First-principles data

Q: What does r²SCAN give for V11W2 in R-3m?
A: The G is 67.3 GPa, the modulus of elasticity in tension is 179 GPa, the Poisson's coefficient ν is 0.33, the D_calc is 8.46 g/cm^3, the incompressibility K is 178 GPa and the universal anisotropy index A^U is 0.25.

Task: estimate the r²SCAN result for Heusler Au2MnAl.
Answer: G 25.1 GPa, modulus of elasticity in tension 70.9 GPa, Poisson's coefficient ν 0.41, D_calc 12.3 g/cm^3, incompressibility K 134 GPa and universal anisotropy index A^U 8.1

Q: What does r²SCAN give for CaPd7Sb2 in I4/mmm?
A: The G is 30.9 GPa, the modulus of elasticity in tension is 85.4 GPa, the Poisson's coefficient ν is 0.38, the D_calc is 9.28 g/cm^3, the incompressibility K is 121 GPa and the universal anisotropy index A^U is 1.9.

Q: What does r²SCAN give for Ti2Co3 in I4/mmm?
A: The G is 91.3 GPa, the modulus of elasticity in tension is 231 GPa, the Poisson's coefficient ν is 0.26, the D_calc is 7.03 g/cm^3, the incompressibility K is 162 GPa and the universal anisotropy index A^U is 0.11.

Q: What does r²SCAN give for ScTiCu4Al2 in I41/amd?
A: The G is 65.1 GPa, the modulus of elasticity in tension is 168 GPa, the Poisson's coefficient ν is 0.29, the D_calc is 5.96 g/cm^3, the incompressibility K is 133 GPa and the universal anisotropy index A^U is 1.3.

In experiments on Hf3AlC2 (P63/mmc), the density is 10.65 g/cm³ (theoretical density from lattice parameters).
Q: What does r²SCAN give for Hf3AlC2 MAX phase in P63/mmc?
A: The G is 131 GPa, the modulus of elasticity in tension is 311 GPa, the Poisson's coefficient ν is 0.19, the D_calc is 10.6 g/cm^3, the incompressibility K is 164 GPa and the universal anisotropy index A^U is 0.04.

Task: estimate the r2SCAN+U result for MnTaO4 in P-1.
Answer: G 81.2 GPa, modulus of elasticity in tension 211 GPa, Poisson's coefficient ν 0.30, D_calc 7.51 g/cm^3, incompressibility K 164 GPa and universal anisotropy index A^U 0.69

Task: estimate the r²SCAN result for MnPt5As in P4/mmm.
Answer: G 73.7 GPa, modulus of elasticity in tension 198 GPa, Poisson's coefficient ν 0.34, D_calc 16.6 g/cm^3, incompressibility K 210 GPa and universal anisotropy index A^U 0.32

Q: What does r²SCAN give for Sc2Cu3Zn in P63/mmc?
A: The G is 48.4 GPa, the modulus of elasticity in tension is 127 GPa, the Poisson's coefficient ν is 0.31, the D_calc is 6.33 g/cm^3, the incompressibility K is 110 GPa and the universal anisotropy index A^U is 0.18.

Q: What does r²SCAN give for Pb2EuAl3O8 in Pn-3m?
A: The G is 48.9 GPa, the modulus of elasticity in tension is 127 GPa, the Poisson's coefficient ν is 0.30, the D_calc is 6.02 g/cm^3, the incompressibility K is 103 GPa and the universal anisotropy index A^U is 0.59.

Task: estimate the r²SCAN result for Mg3NbIr4 in P4/mmm.
Answer: G 98.8 GPa, modulus of elasticity in tension 252 GPa, Poisson's coefficient ν 0.28, D_calc 12.9 g/cm^3, incompressibility K 188 GPa and universal anisotropy index A^U 0.16

Q: What does r2SCAN+rVV10 give for C7H10Al3FNO12P3 in P-1?
A: The G is 22.8 GPa, the modulus of elasticity in tension is 59.7 GPa, the Poisson's coefficient ν is 0.31, the D_calc is 2.13 g/cm^3, the incompressibility K is 49.1 GPa and the universal anisotropy index A^U is 0.68.

In the lab, HfTiO4 (Pbcn) shows a density of 7.21 g/cm³. In the lab, HfTiO4 (columbite-type (alpha-PbO2), disordered cations, Pbcn) shows a bulk modulus of 147 GPa (ceramic, 300 K, high-pressure x-ray diffraction).
Task: estimate the r²SCAN result for HfTiO4 in I41md.
Answer: G 108 GPa, modulus of elasticity in tension 280 GPa, Poisson's coefficient ν 0.29, D_calc 7.00 g/cm^3, incompressibility K 223 GPa and universal anisotropy index A^U 1.9

Task: estimate the r²SCAN result for NbPd9Sn2 in P4/mmm.
Answer: G 68.8 GPa, modulus of elasticity in tension 183 GPa, Poisson's coefficient ν 0.33, D_calc 11.3 g/cm^3, incompressibility K 178 GPa and universal anisotropy index A^U 0.21

Task: estimate the r²SCAN result for Cs2PtF6 (cesium hexafluoroplatinate(IV)) in Fm-3m.
Answer: G 7.3 GPa, modulus of elasticity in tension 19.2 GPa, Poisson's coefficient ν 0.31, D_calc 5.18 g/cm^3, incompressibility K 17.2 GPa and universal anisotropy index A^U 0.00

In experiments on Zn2TiO4 (Fd-3m), the density is 5.12 g/cm³ (spinel). In experiments on Zn2TiO4 (alloy, Fd-3m), the bulk modulus is 162 GPa (synchrotron XRD in a diamond-anvil cell).
Task: estimate the r²SCAN result for Zn2TiO4 (zinc orthotitanate) in Fd-3m.
Answer: G 63.9 GPa, modulus of elasticity in tension 172 GPa, Poisson's coefficient ν 0.35, D_calc 5.37 g/cm^3, incompressibility K 185 GPa and universal anisotropy index A^U 0.43

Task: estimate the r²SCAN result for Ca4Co2NiC5 in C2/m.
Answer: G 36.2 GPa, modulus of elasticity in tension 95.3 GPa, Poisson's coefficient ν 0.32, D_calc 3.55 g/cm^3, incompressibility K 85.3 GPa and universal anisotropy index A^U 2.8

Task: estimate the r²SCAN result for YbGa in Pm-3m.
Answer: G 32.2 GPa, modulus of elasticity in tension 80.8 GPa, Poisson's coefficient ν 0.25, D_calc 8.93 g/cm^3, incompressibility K 54.7 GPa and universal anisotropy index A^U 2.3

Q: What does r²SCAN give for Cs2LiGaF6 in P-3m1?
A: The G is 13.0 GPa, the modulus of elasticity in tension is 33.9 GPa, the Poisson's coefficient ν is 0.31, the D_calc is 4.47 g/cm^3, the incompressibility K is 28.7 GPa and the universal anisotropy index A^U is 1.9.

Q: What does r²SCAN give for Ni5ZnAl4 in P4/mmm?
A: The G is 74.0 GPa, the modulus of elasticity in tension is 195 GPa, the Poisson's coefficient ν is 0.32, the D_calc is 6.62 g/cm^3, the incompressibility K is 176 GPa and the universal anisotropy index A^U is 3.1.

Experimentally, Sc2Te3 (phase not stated) has a density of 5.29 g/cm³.
Task: estimate the r2SCAN+rVV10 result for Sc2Te3 (scandium(III) telluride) in P-1.
Answer: G 28.5 GPa, modulus of elasticity in tension 69.9 GPa, Poisson's coefficient ν 0.22, D_calc 5.27 g/cm^3, incompressibility K 42.3 GPa and universal anisotropy index A^U 0.04

In the lab, CuI (F-43m) shows a density of 5.63 g/cm³ (298 K) and a bulk modulus of 36.6 GPa (powder, high-pressure neutron diffraction).
Task: estimate the r2SCAN+rVV10 result for CuI in P-3m1.
Answer: G 12.0 GPa, modulus of elasticity in tension 31.0 GPa, Poisson's coefficient ν 0.29, D_calc 6.04 g/cm^3, incompressibility K 23.3 GPa and universal anisotropy index A^U 1.8

Q: What does r2SCAN+rVV10 give for AuC3NH5Cl in P21/m?
A: The G is 4.8 GPa, the modulus of elasticity in tension is 12.8 GPa, the Poisson's coefficient ν is 0.34, the D_calc is 3.67 g/cm^3, the incompressibility K is 12.5 GPa and the universal anisotropy index A^U is 3.8.

Q: What does r2SCAN+rVV10 give for C28H32N6 in P-1?
A: The G is 4.9 GPa, the modulus of elasticity in tension is 12.7 GPa, the Poisson's coefficient ν is 0.31, the D_calc is 1.27 g/cm^3, the incompressibility K is 11.1 GPa and the universal anisotropy index A^U is 7.0.